Pb6STe5 (P-3m1)
functional: HSE06 hybrid DFT
computed band gap: 1.07 eV

tetragonal ordered Sr0.5Ba0.5O (I4_1/amd, tetragonal)
functional: HSE06 hybrid DFT
computed band gap: 3.82 eV

trigonal TiZn2O4 (P-3m1, trigonal)
functional: HSE06 hybrid DFT
computed band gap: 4.74 eV
measured: TiZn2O4 (cubic inverse spinel, Fd-3m): optical gap = 3.44 eV (direct Tauc plot, phase assigned within multiphase powder, diffuse reflectance Tauc plot)

orthorhombic B3NP2 (Imm2, orthorhombic), +3.6% uniaxial strain along [001], other dimensions held
functional: DD-RSH-CAM
computed band gap: 1.56 eV

fluorite CdF2 (Fm-3m)
functional: TPSS
computed band gap: 3.44 eV
measured: band gap = 8.0 eV (approximate value)

orthorhombic Ca2TeF2 (Fmmm, orthorhombic)
functional: r2SCAN+D3(BJ)
computed band gap: 2.05 eV

orthorhombic SnSrO3 (Imma, orthorhombic)
functional: DFT (PBEsol)
computed band gap: 1.91 eV
measured: SnSrO3 (perovskite, Pnma): optical gap = 4.06 eV

SrPdPt2O6 (Cmmm), +1.5% biaxial strain in the (100) plane
functional: SOGGA
computed band gap: 0.00 eV

orthorhombic ordered Ge0.125Si0.875 (Pmm2, orthorhombic), +3% uniaxial strain along [001]
functional: GAM
computed band gap: 0.65 eV

rhombohedral RuLa2Te (R-3m, rhombohedral)
functional: r2SCAN meta-GGA
computed band gap: 0.00 eV

BaSr2CaSe4 (P2/m)
functional: DD-r2SCANH
computed band gap: 3.64 eV

VNIF3 (P-1)
functional: r2SCANh
computed band gap: 2.27 eV

monoclinic Bi2BaO4 (C2/m, monoclinic), at 3 GPa
functional: mBEEF
computed band gap: 2.79 eV

orthorhombic Ti3Ge2Si4 (C222, orthorhombic)
functional: OFR2
computed band gap: 0.00 eV

monoclinic Al6ZnY2 (C2/m, monoclinic)
functional: optPBE-vdW
computed band gap: 0.00 eV

MoAs (P4/nmm), on the lattice of MoSi
functional: HSE06 hybrid DFT
computed band gap: 0.00 eV

tetragonal ordered Mg2.5Cd0.5Pt2Au (I4/mmm, tetragonal)
functional: HSE06 hybrid DFT
computed band gap: 0.00 eV

trigonal Pb3S2Te (P-3m1, trigonal)
functional: MN12-SX
computed band gap: 1.26 eV

Al7As4Sb3 (R3m)
functional: HSE06 hybrid DFT
computed band gap: 1.23 eV
measured: Al7As4Sb3 (alloy, F-43m): band gap = 1.64 eV (film, photocurrent spectrum)

Sc6AlGaSi4 (C2/m), +1.6% biaxial strain in the (001) plane
functional: HSE06 hybrid DFT
computed band gap: 0.00 eV

cubic ordered KTa0.75Nb0.25O3 (Im-3m, cubic)
functional: vdW-DF2
computed band gap: 1.94 eV

monoclinic ZnCu3Y2 (Cm, monoclinic)
functional: r2SCAN+SOC
computed band gap: 0.00 eV

6H-ZnS (P6_3mc, hexagonal)
functional: HSE06 hybrid DFT
computed band gap: 3.41 eV
measured: band gap = 3.84 eV (6H)

orthorhombic AuPdCa2P2 (Amm2, orthorhombic)
functional: rev-vdW-DF2
computed band gap: 0.00 eV

MgSnSe2 (P-3m1), on the lattice of MgGeSe2
functional: HSE06 hybrid DFT
computed band gap: 0.36 eV

hexagonal Mn2Ge (P6_3/mmc, hexagonal), -0.5% biaxial strain in the (0001) plane
functional: HSE06 hybrid DFT
computed band gap: 0.00 eV

AgAlSTe (Cc)
functional: evGW@r2SCAN
computed band gap: 2.81 eV

cubic W (Pm-3n, cubic), -0.5% uniaxial strain along [110]
functional: HSEsol+SOC
computed band gap: 0.00 eV
measured: unstrained W (β, Pm-3n): band gap = 0 eV (a metal, no gap)

CaPbCdO2I2 (Cm)
functional: HSE06 hybrid DFT
computed band gap: 3.73 eV

trigonal CdScCsF6 (P312, trigonal)
functional: GW (G₀W₀@r2SCAN)
computed band gap: 8.90 eV

Cr3Ga (Fm-3m)
functional: PBEsol+DMFT
computed band gap: 0.00 eV

orthorhombic GeSi5 (Imm2, orthorhombic)
functional: HSE06 hybrid DFT
computed band gap: 1.13 eV